Simulation summary

Compound & Symmetry & Method & Computed band gap [eV] & measured \\
\hline
kagome-staircase Ni$_{3}$V$_{2}$O$_{8}$ & - & GW (G0W0 from r²SCAN) & 3.27 & band gap = 2.29 eV (Kagome staircase, single crystal, 300 K, optical absorption) \\
RhPdSn & Pnma & r2SCAN & 0.00 & - \\